Calculated properties

crystal; symmetry; case; theory; remark; result; experiment
SrPdTe; P6₃/mmc, No. 194; S-on-Te substitution (STe), 1 in 18; HISS+SOC; -; "calculated largest Eg near the Fermi energy 0.723 eV; calculated gap between the highest occupied and lowest unoccupied levels 0.723 eV"; -
CuIn4AlSe8; P-42m; -; r2SCAN+rVV10; -; "calculated largest Eg near the Fermi energy 0.570 eV; calculated gap between the highest occupied and lowest unoccupied levels 0.570 eV"; -
W₂MoTe₆; P3m1, No. 156; neutral missing Te atom (VTe) (site 1 of 6), 36-atom cell; DD-r2SCANH+SOC; -; "calculated largest Eg near the Fermi energy 0.254 eV; calculated gap between the highest occupied and lowest unoccupied levels 0.254 eV"; -
IrAlF₆; R-3, No. 148; -; B1WC; -; "calculated largest Eg near the Fermi energy 4.005 eV; calculated gap between the highest occupied and lowest unoccupied levels 4.005 eV"; -
NaCuMnSe₂; Cm, No. 8; Zn-on-Cu substitution (ZnCu), 1 in 6; r2SCAN meta-GGA; -; "calculated largest Eg near the Fermi energy 1.058 eV; calculated gap between the highest occupied and lowest unoccupied levels 0.000 eV"; -
ScIn2GaO6; Cm; -; DFT (PBEsol); -; "calculated largest Eg near the Fermi energy 2.070 eV; calculated gap between the highest occupied and lowest unoccupied levels 2.070 eV"; -
CuFeCl₃Br; P1, No. 1; -; HSE06 hybrid DFT; -; "calculated largest Eg near the Fermi energy 2.203 eV; calculated gap between the highest occupied and lowest unoccupied levels 2.203 eV; highest spin moment of any atom 3.960 μB"; -
Bi₄As₂S₃; P-3m1, No. 164; -; HSE06+D3(BJ); -; "calculated largest Eg near the Fermi energy 0.920 eV; calculated gap between the highest occupied and lowest unoccupied levels 0.920 eV"; -
tetragonal Pb₃O₄; -; Cd-on-Pb substitution (CdPb) (3-fold site), 1 in 12; DD-RSH-CAM; -; "calculated largest Eg near the Fermi energy 3.068 eV; calculated gap between the highest occupied and lowest unoccupied levels 3.068 eV"; undoped Pb3O4 (red lead, P42/mbc): band gap 2.25 eV
davemaoite (CaSiO₃); Pm-3m, No. 221; vanadium-on-Si substitution, 1 in 8; HLE16; doubtful; calculated largest Eg near the Fermi energy 1.752 eV; -
kesterite Cu₂ZnGeTe₄; -; Ca-on-Zn substitution (CaZn), 1 in 4; PBEsol0; doubtful; calculated largest Eg near the Fermi energy 1.395 eV; -
spinel ZnGa2O4; Fd-3m; Rh substituting for Zn, 1 in 4; DD-PBE0; -; "calculated largest Eg near the Fermi energy 3.589 eV; calculated gap between the highest occupied and lowest unoccupied levels 3.589 eV; net magnetic moment of the simulation cell (spin only) 3 μB; highest spin moment of any atom 2.087 μB"; -
Ca2Al2O5; Ima2; Ag substituting for Ca, 1 in 8; r2SCAN+D3(BJ)-ATM; -; "calculated largest Eg near the Fermi energy 3.403 eV; calculated gap between the highest occupied and lowest unoccupied levels 0.604 eV"; -
chalcopyrite MgSiP₂; -; Ru-on-Si substitution (RuSi), 1 in 10; GW (G0W0@PBE); -; "calculated largest Eg near the Fermi energy 0.931 eV; calculated gap between the highest occupied and lowest unoccupied levels 0.931 eV"; undoped MgSiP2 (chalcopyrite, I-42d): band gap 2.34 eV (UV-vis-NIR transmittance)
Ca₂CrTaO₆; C2/m, No. 12; neutral missing Cr atom (VCr), 40-atom cell; WC; not the ground state; "calculated largest Eg near the Fermi energy 0.765 eV; calculated gap between the highest occupied and lowest unoccupied levels 0.000 eV"; -
Li₂YBiTe₄; P2/m, No. 10; neutral native Te interstitial (Teᵢ), 32-atom cell; HSE06 hybrid DFT; -; "calculated largest Eg near the Fermi energy 1.342 eV; calculated gap between the highest occupied and lowest unoccupied levels 1.342 eV"; -
Hf2S3Se; P3m1; Ta substituting for Hf (site 4 of 4), 1 in 12; HSE06+D3(BJ); -; "calculated largest Eg near the Fermi energy 0.653 eV; calculated gap between the highest occupied and lowest unoccupied levels 0.000 eV"; -
HfSn₃O₈; P2, No. 3; -; DFT-LDA; -; "calculated largest Eg near the Fermi energy 2.275 eV; calculated gap between the highest occupied and lowest unoccupied levels 2.275 eV"; -
SiGe3C4; Cm; neutral Ge-on-C antisite (site 2 of 4), 32-atom cell; AM05; -; "calculated largest Eg near the Fermi energy 1.048 eV; calculated gap between the highest occupied and lowest unoccupied levels 1.048 eV"; -
KGa₃; F222, No. 22; Pb-on-Ga substitution (PbGa) (4-fold site), 1 in 18; TASK; -; "calculated largest Eg near the Fermi energy 0.446 eV; calculated gap between the highest occupied and lowest unoccupied levels 0.000 eV"; -
Ta2O5; Pmmn; Cr substituting for Ta, 25% Cr; B1WC; -; "calculated largest Eg near the Fermi energy 2.258 eV; calculated gap between the highest occupied and lowest unoccupied levels 2.258 eV; net magnetic moment of the simulation cell (spin only) 1 μB; highest spin moment of any atom 1.059 μB"; undoped Ta2O5 (phase not stated): band gap 4.0 eV
Hf5S8Se2; P3m1; neutral Se vacancy (site 2 of 2), 45-atom cell; r2SCAN+D3(BJ); -; "calculated largest Eg near the Fermi energy 0.411 eV; calculated gap between the highest occupied and lowest unoccupied levels 0.000 eV"; undoped HfS1.6Se0.4 (alloy, P-3m1): band gap 1.73 eV (300 K, optical absorption edge)
Tl₂Au₄S₃; Pmmn, No. 59; neutral missing Tl atom (VTl), 36-atom cell; r2SCAN+rVV10; -; "calculated largest Eg near the Fermi energy 1.349 eV; calculated gap between the highest occupied and lowest unoccupied levels 0.000 eV"; undoped Tl2Au4S3 (phase not stated): band gap 1.63 eV (direct)
CdZn₂S₂Se; Cm, No. 8; -; HISS; -; "calculated largest Eg near the Fermi energy 2.773 eV; calculated gap between the highest occupied and lowest unoccupied levels 2.773 eV"; -
AgSbS₂; P-1, No. 2; Mn-on-Ag substitution (MnAg) (2-fold site), 1 in 8; HSE06 hybrid DFT; -; "calculated largest Eg near the Fermi energy 1.196 eV; calculated gap between the highest occupied and lowest unoccupied levels 1.196 eV; net magnetic moment of the simulation cell (spin only) 4 μB; highest spin moment of any atom 4.410 μB"; undoped AgSbS2 (phase not stated): band gap 1.72 eV
ordered Cd₀.₄Zn₀.₆S₀.₂Se₀.₈; C2, No. 5; neutral missing Se atom (VSe) (next to 1 Cd and 3 Zn), 40-atom cell; DD-PBE0; -; "calculated largest Eg near the Fermi energy 2.211 eV; calculated gap between the highest occupied and lowest unoccupied levels 2.211 eV"; -
BaYF₅; C2/c, No. 15; Se-on-F substitution (SeF) (2-fold site), 1 in 20; HSE06 hybrid DFT; -; "calculated largest Eg near the Fermi energy 4.050 eV; calculated gap between the highest occupied and lowest unoccupied levels 1.972 eV; net magnetic moment of the simulation cell (spin only) 1 μB; highest spin moment of any atom 0.735 μB"; -
Mg2InAl3O8; C2/m; -; LAK; -; "calculated largest Eg near the Fermi energy 4.690 eV; calculated gap between the highest occupied and lowest unoccupied levels 4.690 eV"; -
HfTiSnS6; -; neutral S vacancy (site 1 of 2) in a sheet, 36-atom cell; DFT (PBEsol); -; "calculated largest Eg near the Fermi energy 0.535 eV; calculated gap between the highest occupied and lowest unoccupied levels 0.535 eV"; -
ZrP₂O₇; Pnnm, No. 58; -; MGGAC; -; "calculated largest Eg near the Fermi energy 5.239 eV; calculated gap between the highest occupied and lowest unoccupied levels 5.239 eV"; -
HgIn₄P₄S; R3m, No. 160; Cd-on-In substitution (CdIn) (site 2 of 4), 1 in 16; HSE06 hybrid DFT; -; "calculated largest Eg near the Fermi energy 0.934 eV; calculated gap between the highest occupied and lowest unoccupied levels 0.000 eV"; -
ordered Ga₀.₅Al₀.₅P₀.₇₅Sb₀.₂₅; Amm2, No. 38; -; r2SCAN meta-GGA; -; "calculated largest Eg near the Fermi energy 0.517 eV; calculated gap between the highest occupied and lowest unoccupied levels 0.517 eV"; -